Pd5InAs (P4/mmm): calculated and measured properties

Lattice constant a. Calculations give 4.051 Å with PBE, 4.013 Å with r2SCAN and 3.988 Å with PBEsol. Experiment gives 3.986 Å (powder XRD).

Lattice constant c. Calculations give 7.023 Å with r2SCAN, 6.97 Å with PBEsol and 7.083 Å with PBE. Experiment gives 6.931 Å (tetragonal).